Calculated properties

Mn$_3$Fe$_4$(001) (I4/mmm), 9.8 Å thick film; r2SCAN+rVV10; density of states within about 0.2 eV of the Fermi energy: 0.753 states/eV per atom; spin polarization P close to the Fermi level: -25.67 %; highest spin magnetic moment among all atomic sites: 3.883 μB
MnPt$_3$O$_6$ (Cmmm), O$_{\mathrm{i}}^{0}$, pure-element reservoirs, 30-atom supercell; r2SCAN (remark: not the ground state); E$_{form}$: 2.54 eV
BAl$_2$InSb$_2$As$_2$ (P2); PBEsol; E$_{mix}$ (ref. BAl$_3$Sb$_2$As$_2$ and BIn$_3$Sb$_2$As$_2$, both Cmm2): 9.148 meV atom⁻¹
ordered Ta$_{2.5}$Nb$_{1.5}$CN (P3m1), vanadium replacing Nb (site 1 of 3), on 1 of 12 sublattice sites; r2SCAN-L (remark: doubtful: it includes the strain energy of another functional's geometry); ΔE$_{sub}$: 0.34 eV
ZrB$_{12}$(001) (Fm$\bar{3}$m), 7.4 Å thick film; MVS; density of states within about 0.2 eV of the Fermi energy: 0.217 states/eV per atom
Ti$_4$SnBiN$_2$ (P$\bar{6}$m2), As$_{\mathrm{Bi}}$, on 1 of 4 sublattice sites; HSE06; density of states within about 0.4 eV of the Fermi energy: 0.408 states/eV per atom
CoPt, (10$\bar{1}$0)-cut slab, about 9 Å thick, with aluminum in place of the outermost platinum; HSE03; density of states within about 0.2 eV of the Fermi energy: 0.389 states/eV per atom; spin polarization P close to the Fermi level: -13.77 %; highest spin magnetic moment among all atomic sites: 2.332 μB
bcc Fe (Im-3m), (110) surface, 9.9 Å film; PBEsol; density of states within about 0.2 eV of the Fermi energy: 1.145 states/eV per atom; spin polarization P close to the Fermi level: 22.03 %; highest spin magnetic moment among all atomic sites: 2.422 μB; magneto-crystalline anisotropy energy per atom (positive values indicate an easy axis): 0.098 meV atom⁻¹; magnetocrystalline anisotropy energy per unit film area (positive for an easy axis): 1.435 mJ/m²; orbital moment of the most magnetic element: 0.046 μB
Ca$_2$MgAu(110) (P4/mmm), 5.1 Å thick film; r2SCAN+SOC; work function φ: 2.71 eV
Sr3V2O8 (C2); PET-OMat-S (machine-learned potential); cell volume per atom: 14.7 A^3/atom; vs experiment: Sr3V2O8 (R-3m): volume 14.10 Å³/atom (diffraction)
AgAlTeSe (I2$_1$2$_1$2$_1$); HSE06; cell volume per atom: 27.6 A^3/atom
Zr$_4$TaN$_4$(001) (I4/m), 6.9 Å thick film; HSE06; calculated electronic band gap: 0.00 eV
Pd$_8$Ag (I4/mmm); EAM (force field); elastic stiffness coefficient c$_{44}$: 66.66 GPa; ν$_H$: 0.384; speed of sound (longitudinal, polycrystalline): 4.539 km s⁻¹; aggregate shear-wave velocity V$_S$: 1.968 km s⁻¹; Θ$_D$ (elastic): 268.8 K
CdSnO3 (Pnma); HSE06; E$_f$: -1.44 eV atom⁻¹
YRh$_2$Sn (P6$_3$/mmc), In$_{\mathrm{Sn}}$, on 1 of 8 sublattice sites; r2SCAN+SOC; density of states within about 0.4 eV of the Fermi energy: 0.709 states/eV per atom
BaLaNO (R3m); MACE-MPA-0 (machine-learned potential) (remark: doubtful: the cell is unstable against strain in DFT); elastic stiffness coefficient c$_{44}$: 33.28 GPa; ν$_H$: 0.289; speed of sound (longitudinal, polycrystalline): 4.701 km s⁻¹; aggregate shear-wave velocity V$_S$: 2.562 km s⁻¹; Θ$_D$ (elastic): 313.4 K